Task: estimate the PBE result for trigonal MnSnNP [No. 156] (-0.5% [1-100] uniaxial strain).
Answer: calculated band gap E_g 0.00 eV

Task: estimate the HSE06 result for cubic K₂NiF₆ [No. 225].
Answer: calculated band gap E_g 4.16 eV

Q: What does PBEsol give for orthorhombic Zn₆CN₂Te [No. 31] ((100) plane strained biaxially by +2.4%)?
A: The calculated band gap E_g is 0.64 eV.

Task: estimate the PBEsol result for cubic ordered Sr₀.₅Ca₀.₅TiO₃ [No. 225].
Answer: calculated band gap E_g 1.83 eV

Task: estimate the GW (G₀W₀@PBE) result for rhombohedral NaYF₄ [No. 166].
Answer: calculated band gap E_g 10.12 eV

Task: estimate the TPSS result for rhombohedral ScAlO₃ [No. 146].
Answer: calculated band gap E_g 4.62 eV

Q: What does HSE06@PBE give for orthorhombic Sn₂BiTaO₆ [No. 38]?
A: The calculated band gap E_g is 3.07 eV.

Q: What does PBEsol give for monoclinic ordered Sc₀.₅Al₀.₅N [No. 12]?
A: The calculated band gap E_g is 0.49 eV.

Q: What does TPSS give for monoclinic Mg₂Sn₂SiO₈ [No. 12] (at the lattice parameters of Mg₂Sn₂GeO₈)?
A: The calculated band gap E_g is 2.28 eV.

Task: estimate the r2SCAN result for w-InN (+1.5% [1-100] uniaxial strain) (remark: doubtful: the gap is so narrow that the bands may be crossed or inverted).
Answer: calculated band gap E_g 0.04 eV
Measurements on unstrained InN (wurtzite, P63mc) find a band gap of 0.7 eV (298 K, approximate).

Task: estimate the PBE result for orthorhombic AgCuO [No. 67] (under uniaxial strain of +2% in the [001] direction, other dimensions fixed).
Answer: calculated band gap E_g 0.29 eV

Q: What does PBE0@PBE give for monoclinic ordered RuGe₀.₅Si₀.₅ [No. 4] (at 3 GPa) (remark: doubtful: the step to a band edge, which was taken from another method's bands, may not hold here)?
A: The calculated band gap E_g is 0.81 eV.
In the lab, RuGe0.5Si0.5 (alloy, P213) at ambient pressure shows a band gap of 0.2 eV (electrical transport).

Task: estimate the RPBE result for orthorhombic TiWAl₄ [No. 38] (under uniaxial strain of +2% in the [001] direction, other dimensions fixed).
Answer: calculated band gap E_g 0.00 eV

Q: What does PBEsol0 give for tetragonal LuNbO₄ [No. 115] (at the lattice parameters of ScNbO₄)?
A: The calculated band gap E_g is 3.68 eV.

Q: What does LDA (VWN) give for TbH2 [Fm-3m] (-0.75% biaxial strain in the (111) plane) (remark: not the ground state)?
A: The calculated band gap E_g is 0.00 eV.

Q: What does HSE03 give for cubic K₂AgSbCl₆ [No. 225] (at 1 GPa)?
A: The calculated band gap E_g is 1.77 eV.

Q: What does PBE give for rhombohedral InCu₃O₂ [No. 166] (at 10 GPa)?
A: The calculated band gap E_g is 0.00 eV.

Task: estimate the PBE result for rhombohedral Sb ((0001) plane strained biaxially by -0.5%).
Answer: calculated band gap E_g 0.00 eV
Experiment gives unstrained Sb (amorphous) a band gap of 0.1 eV.

Task: estimate the GW (G₀W₀@PBEsol) result for GeBi2Sb2Te7 [P3m1] (remark: doubtful: the step to a band edge, which was taken from another method's bands, may not hold here).
Answer: calculated band gap E_g 0.39 eV

Q: What does PBEsol give for rhombohedral NaYO₂ [No. 166]?
A: The calculated band gap E_g is 4.36 eV.

Q: What does GW (G₀W₀@PBE) give for tetragonal ZrO₂ [No. 137]?
A: The calculated band gap E_g is 5.54 eV.
When it is measured, the band gap is 5.8 eV (tetragonal).

Q: What does HSE06 give for tetragonal ordered InP₀.₅As₀.₅ [No. 115]?
A: The calculated band gap E_g is 0.97 eV.

Task: estimate the PBEsol result for hexagonal Ca₂H₃PO₆ [No. 189] (+3.6% [0001] uniaxial strain).
Answer: calculated band gap E_g 1.35 eV

Task: estimate the WC result for GeSi5 [I-4m2].
Answer: calculated band gap E_g 0.45 eV

Q: What does PBE give for TiWO4 [Cmmm] (on the lattice of TiVO4)?
A: The calculated band gap E_g is 0.00 eV.

Q: What does revPBE give for CoNiO2 [R-3m]?
A: The calculated band gap E_g is 0.00 eV.

Task: estimate the HSE06 result for tetragonal ordered BaZr₀.₅Ti₀.₅O₃ [No. 123].
Answer: calculated band gap E_g 3.73 eV
Experimentally, BaZr0.5Ti0.5O3 (alloy, Pm-3m) has a band gap of 3.3 eV (diffuse reflectance).

Q: What does PBEsol give for monoclinic Sc₅In₂N₇ [No. 12] (under biaxial strain of +1.6% in the (010) plane, other dimensions fixed)?
A: The calculated band gap E_g is 0.84 eV.

Q: What does LDA give for monoclinic SnGeSi [No. 12] ((001) plane strained biaxially by -0.5%)?
A: The calculated band gap E_g is 0.00 eV.

Q: What does HSE06 give for cubic Ca₂AgO₆I [No. 225]?
A: The calculated band gap E_g is 0.40 eV.

Task: estimate the LDA result for NiAs-type IrSn.
Answer: calculated band gap E_g 0.00 eV

Task: estimate the r2SCAN0 result for orthorhombic CdZnGeO₄ [No. 74] ((010) plane strained biaxially by +0.5%).
Answer: calculated band gap E_g 3.59 eV